First-principles data

GGA-PBEsol predicts that Rb [Im3̄m] (under uniaxial strain of +2% in the [001] direction) has a V/N of 84.9 Å³ per atom. When unstrained Rb (Im-3m) is measured, the volume is 88.23 Å³/atom (77 K, diffraction).